{"compound": "Ba3Ga3Ge2SbO14", "space_group": "P321", "method": "SevenNet-l3i5+D3(BJ) (machine-learned potential)", "volume [Å³ per atom]": 14.9}
{"compound": "rhombohedral BiFeB2O6", "space_group": "R-3", "method": "PET-OMat-S (machine-learned potential)", "remark": "not the ground state", "volume [Å³ per atom]": 11.1}
{"compound": "Be2Ge2PBi3", "space_group": "C2", "method": "PET-OMat-S (machine-learned potential)", "shear modulus (Hill average) [GPa]": 28.91, "Young's modulus (Hill average) [GPa]": 72.71, "highest zone-centre vibration of the computed cell [cm⁻¹]": 558.3, "Poisson's ratio (Hill average)": 0.258, "longitudinal speed of sound in a polycrystal [km/s]": 3.658, "transverse speed of sound in a polycrystal [km/s]": 2.091}
{"compound": "trigonal ZrPt2S2Se4", "space_group": "P3m1", "system": "[11-20]–[1-100] shear strain: +3%", "method": "HSE06+D3(BJ)", "calculated band gap [eV]": 0.00}
{"compound": "orthorhombic Rb4I3BrF4", "space_group": "Amm2", "system": "ε_[001] = +0.5%, uniaxial", "method": "r²SCAN", "longest distance from F to its first shell of neighbours [Å]": 2.945, "mean transverse strain [%]": -0.139}
{"compound": "Rb2MnF5Br", "space_group": "I4mm", "method": "r²SCAN+rVV10", "net moment [μB per atom]": 0.33}
{"compound": "tetragonal YAu3Ge", "space_group": "P4mm", "method": "PET-MAD-S 1.6 (machine-learned potential)", "lowest optical phonon at the zone centre (negative if imaginary) [cm⁻¹]": 58.23}
{"compound": "tetragonal Co2HfSi2", "space_group": "I4/mmm", "system": "+3% isotropic strain within the (100) plane", "method": "HSE06", "density of states within about 0.2 eV of the Fermi level [states/eV per atom]": 0.297, "energy relative to the unstrained cell [meV/atom]": 26.78, "mean in-plane stress, positive in tension [GPa]": 10.70}
{"compound": "cubic Pb6SiO8", "space_group": "F-43m", "method": "r²SCAN", "hole mass (harmonic mean over directions) [m_e]": 2.200, "median energy of the optical transitions [eV]": 5.845}
{"compound": "MgCdSeS", "space_group": "Pc", "method": "r²SCAN+D4", "remark": "doubtful: it includes the strain energy of another functional's geometry", "energy of mixing from MgCdSe2 and MgCdS2 in the Pc structure [meV/atom]": 21.23}
{"compound": "Sr2Ca2Sb2S", "space_group": "I4/mmm", "system": "on the lattice of Sr2Ca2Bi2S", "method": "LDA", "remark": "without LO-TO splitting", "top optical phonon [cm⁻¹]": 414}
{"compound": "tetragonal ZrGaAl2", "space_group": "I4/mmm", "system": "at 10 gigapascals", "method": "MACE-MPA-0 (machine-learned potential)", "lowest optical phonon at the zone centre (negative if imaginary) [cm⁻¹]": 94.74}
{"compound": "monoclinic NbTeS", "space_group": "P2/m", "method": "rev-vdW-DF2", "volume [Å³ per atom]": 23.3}
{"compound": "hexagonal SrHSBr", "space_group": "P63mc", "method": "PET-OMat-S (machine-learned potential)", "energy of formation [eV per atom]": -1.46}
{"compound": "hexagonal Ba2Zn2SiGe", "space_group": "P-6m2", "system": "fixed Ba2Zn2SiSn cell", "method": "GGA-PBEsol", "lowest optical phonon at the zone centre (negative if imaginary) [cm⁻¹]": 59.45}
{"compound": "orthorhombic SrMg4", "space_group": "Fmmm", "method": "optB86b-vdW", "density of states within about 0.4 eV of the Fermi level [states/eV per atom]": 0.647}
{"compound": "cubic Ru3Al", "space_group": "Fm-3m", "method": "HSE06", "volume [Å³ per atom]": 13.8}
{"compound": "trigonal In3PSb2", "space_group": "P3m1", "method": "HSE06", "remark": "doubtful: it includes the strain energy of another functional's geometry", "energy of formation [eV per atom]": -0.20}
{"compound": "rhombohedral Cd5Sn3Se8", "space_group": "R-3m", "system": "-3% isotropic strain within the (0001) plane", "method": "HSE06", "calculated band gap [eV]": 0.00}
{"compound": "orthorhombic ScVB4", "space_group": "Immm", "method": "MS0", "density of states within about 0.2 eV of the Fermi level [states/eV per atom]": 0.190}
{"compound": "cubic TaNiGa", "space_group": "F-43m", "system": "+2% isotropic strain within the (001) plane", "method": "PET-OMat-S (machine-learned potential)", "remark": "without LO-TO splitting", "top optical phonon [cm⁻¹]": 255}
{"compound": "antifluorite Li2Te", "system": "-1.5% isotropic strain within the (001) plane", "method": "LC-ωPBE", "volume [Å³ per atom]": 21.7, "experimental value": "unstrained Li2Te (Fm-3m): volume 22.93 Å³/atom (diffraction)"}
{"compound": "monoclinic Al4BAs3Sb2", "space_group": "Cm", "method": "HSEsol+SOC", "calculated band gap [eV]": 1.11}
{"compound": "orthorhombic GaIn4P2As3", "space_group": "Imm2", "system": "+3% isotropic strain within the (001) plane", "method": "HSE06", "volume [Å³ per atom]": 26.9}
{"compound": "CaTi2Pt2", "space_group": "I4/mmm", "system": "on the lattice of CaZr2Pt2", "method": "PET-OMat-S (machine-learned potential)", "remark": "without LO-TO splitting", "top optical phonon [cm⁻¹]": 226}
{"compound": "orthorhombic InAlPSb", "space_group": "Pmm2", "system": "-2% isotropic strain within the (001) plane", "method": "PBEsol on HSE06 bands + spin-orbit coupling", "electron mobility at 300 K (mean over directions) [cm²/(V s)]": 1251, "electron mobility at 300 K (in the strained plane, on average) [cm²/(V s)]": 1228, "electron mobility at 300 K (normal to the strained plane) [cm²/(V s)]": 1297, "hole mobility at 300 K (mean over directions) [cm²/(V s)]": 446.2, "hole mobility at 300 K (in the strained plane, on average) [cm²/(V s)]": 523.3, "hole mobility at 300 K (normal to the strained plane) [cm²/(V s)]": 291.9}
{"compound": "tetragonal YMoSn", "space_group": "P4/nmm", "method": "PBEsol+DMFT", "largest lasting moment of a d shell in the paramagnet [μB]": 0.128, "largest instantaneous moment of a d shell [μB]": 1.793, "mass enhancement of the quasiparticles": 1.066}
{"compound": "hexagonal Hf2Al", "space_group": "P63/mmc", "method": "TPSS", "volume [Å³ per atom]": 19.5}
{"compound": "rhombohedral Sn4Ge3Si3", "space_group": "R3m", "method": "GGA-PBEsol", "volume [Å³ per atom]": 26.4}
{"compound": "3R-WS2", "space_group": "R3m", "system": "+1.2% uniaxial strain along [1-100]", "method": "LDA", "volume [Å³ per atom]": 17.0, "experimental value": "unstrained WS2 (R3m): volume 17.74 Å³/atom (diffraction)"}
{"compound": "cubic RhAsSe", "space_group": "P213", "system": "at 10 gigapascals", "method": "r²SCAN", "remark": "without LO-TO splitting", "top optical phonon [cm⁻¹]": 303}
{"compound": "rhombohedral BiGaF6", "space_group": "R-3", "system": "biaxially strained by +1% in the (11-20) plane, cell otherwise fixed", "method": "r²SCAN", "remark": "doubtful: it relaxed to a cell whose proportions differ from the given one's by over 8%", "energy relative to the unstrained cell [meV/atom]": 0.612, "mean in-plane stress, positive in tension [GPa]": 0.685}